According to r²SCAN, ZrTaNb4N6 (space group C2/m) (+2% biaxial strain in the (100) plane, other dimensions held) has a mean distance to the nearest neighbour of 2.219 Å, a shortest distance from Zr to its first shell of neighbours of 2.197 Å and a longest distance from Zr to its first shell of neighbours of 2.285 Å.
At the r²SCAN level, BiCsF4 (space group R-3m) shows a density of 5.840 g/cm³, a mean distance to the nearest neighbour of 2.429 Å, a lattice constant a of 4.194 Å, a lattice constant c of 23.40 Å and a mean distance from the Cs site to its 8 nearest neighbours of 3.069 Å.
According to GGA-PBE, ordered Hf0.75Ti0.25O2 (space group Pmm2) (keeping the Hf3SnO8 lattice) has a mean distance to the nearest neighbour of 2.004 Å and a mean distance from the Ti site to its 4 nearest neighbours of 1.952 Å.
At the vdW-DF-C09 level, Al2YLaO6 (space group R32) (remark: doubtful) shows a hole mass (harmonic mean over directions) of 0.985 m_e.
At the LDA (VWN) level, B2 CoAl (space group Pm-3m) (+1% uniaxial strain along [111]) shows a density of states within about 0.2 eV of the Fermi level of 0.467 states/eV per atom and a mean Fermi velocity of 3.098 10⁵ m/s.
As measured, Pb3Eu (Pm-3m) has a volume of 29.74 Å³/atom (diffraction). At the SevenNet-0 (machine-learned potential) level, Pb3Eu (space group Pm-3m) (remark: not the ground state) shows a volume of 30.9 Å³ per atom.
According to PET-OMAD-S (machine-learned potential), LiTlBr2 (space group P4/mmm) (remark: without LO-TO splitting) has a highest zone-center phonon of 304 cm⁻¹.
According to HSE06@PBE, KO (dipotassium peroxide) (space group P-62m) has a calculated band gap of 4.22 eV.